Simulation summary

Within r2SCAN, zinc metaarsenite in P21/c is found to have a highest hole effective mass in any crystal direction of 6.42 m₀, an energy separation between the highest and second-highest valence bands at the VBM k-point of 0.08 eV, a closest approach in energy of the next band to the lowest conduction band in the vicinity of the CBM of 0.00 eV, a minimum VB1–VB2 splitting over states near the VBM of 0.00 eV, an energy separation between the CBM and the opposite-spin conduction band edge of 0.00 eV and a splitting between the spin-up and spin-down valence band maxima of 0.00 eV.

Within r2SCAN+rVV10, NdPb2LiS4 in Cmmm is found to have a min. optical phonon freq. of -69 cm^-1.

Within r2SCAN, ordered Rb0.5Na0.5IO3 in P21/c is found to have a mass per unit volume of 4.19 g/cm³, an energy relative to competing phases of 45 meV/atom and a cohesive energy of 3.07 eV/atom.

Within r2SCAN, LaSbO3 in P21/c is found to have a static dielectric constant κ of 11.7.

SnCa4SeS4 in I4/m was studied in r2SCAN, where its mass per unit volume equals 3.34 g/cm³, its energy relative to competing phases equals 50 meV/atom and its cohesive energy equals 4.60 eV/atom.

Tc2YSi2 in I4/mmm was studied in r2SCAN (remark: the magnetic order is undecided), where its net spin moment equals 0.11 μB per atom.

Hf2In5 in P4/mbm was studied in r2SCAN, where its mass per unit volume equals 9.52 g/cm³, its energy relative to competing phases equals -53 meV/atom, its cohesive energy equals 3.78 eV/atom and its density of states at the Fermi level equals 0.47 per eV per atom.

Within r2SCAN, GdGeSbO6 in P312 is found to have a volume of 12.4 A^3/atom.

Ni11P4 in P1 was studied in r2SCAN, where its formation energy equals -0.40 eV/atom.

Within r2SCAN+rVV10 with independent particles and HSE06's gap, where absorption reaches 1 per μm, AgCs2I5 in Pmm2 (remark: by direct transitions alone, 0.05 eV above the indirect gap) is found to have an E(α = 1 μm⁻¹) of 1.56 eV.

Within r2SCAN, indium monofluoride in Cmcm is found to have a r2SCAN starting-point direct band gap of 0.87 eV.

Within PBEsol, Reuss's bound at 300 K, La4Ge3 in I-43d is found to have a Reuss-averaged bulk modulus at 300 K (PBEsol) of 52.1 GPa.

Within r2SCAN, MoRa2O5 in Pna21 (temperature: 300) is found to have a lattice thermal conductivity along the most conductive direction at 300 K (BTE, r2SCAN) of 1.43 W/m·K, a κ_L (avg., isotopically pure, 300 K, r2SCAN-BTE) of 1.16 W/m·K, a four-phonon contribution to the total scattering rate of heat-carrying phonons at 300 K (BTE, r2SCAN) of 6 % and a mean free path above which phonons carry half of the heat at 300 K (Boltzmann transport, r²SCAN) of 16.6 nm.

Within PBEsol, Bi6Li5 in Immm is found to have an ω_ln of 6.5 meV, a clean-limit London penetration depth of 32 nm, a superconducting coherence length in the clean limit of 445 nm, a superconducting gap anisotropy on the Fermi surface of 37 % and a twice the first moment of the Eliashberg function α²F(ω) of 90 meV².

Within r2SCAN+rVV10, Y2SbI2 in P-3m1 is found to have a minimum plasma frequency over polarization directions of 0.68 eV, a flat-surface absorptance averaged over the solar spectrum of 66 %, a −ε_1/ε_2 at 633 nm of 0.00 and an optical reflectance for 633 nm light of 26 %.

RbSO3Br in P-3m1 was studied in r2SCAN, where its mass per unit volume equals 2.30 g/cm³, its energy relative to competing phases equals 55 meV/atom and its cohesive energy equals 3.73 eV/atom.

IrBaKH6 in F-43m was studied in r2SCAN, for one domain at 0 K, where its absolute c-axis piezoelectric strain coefficient d_33 equals 0.0 pC/N.

Within r2SCAN with independent particles and HSE06's gap, at long wavelengths, beta-NaFeO2-type zinc germanium nitride is found to have a zero-frequency birefringence at the independent-particle level of 0.020 and a long-wavelength refractive index (IPA) of 2.24. Measurements on ZnGeN2 (Pna21) find a refractive index of 2.34 (film, at 632.8 nm, in the basal plane, TM guided mode, assumed to be n_y).

Within r2SCAN+rVV10, Mg2ScTaO6 in R32 is found to have a mass per unit volume of 5.56 g/cm³, an energy relative to competing phases of 53 meV/atom and a cohesive energy of 6.61 eV/atom.

Within r2SCAN, CdHgMg in I4mm is found to have a net spin moment of 0.00 μB per atom.

Within r2SCAN, for one domain at 0 K, NaBaP in P-62m is found to have an absolute c-axis piezoelectric strain coefficient d_33 of 0.0 pC/N.

InCu2Sr in R-3m was studied in r2SCAN, where its mass per unit volume equals 5.91 g/cm³, its cohesive energy equals 3.21 eV/atom and its density of states at the Fermi level equals 0.493 per eV per atom.

Within r2SCAN, YCd2AuSe4 in P-3m1 is found to have a volume of 29.7 A^3/atom.

Within rev-vdW-DF2, antimony selenide in R3m is found to have a volume of 27.6 A^3/atom. As measured, Sb2Se3 (Pnma) has a volume of 26.92 Å³/atom (diffraction).